Calculated properties

Within HSE06 with spin-orbit coupling, CuInTe2 [I-42d] (on the r2SCAN+rVV10 structure) is found to have a calculated energy band gap of 0.8 eV. In experiments on CuInTe2 (I-42d), the band gap is 0.95 eV.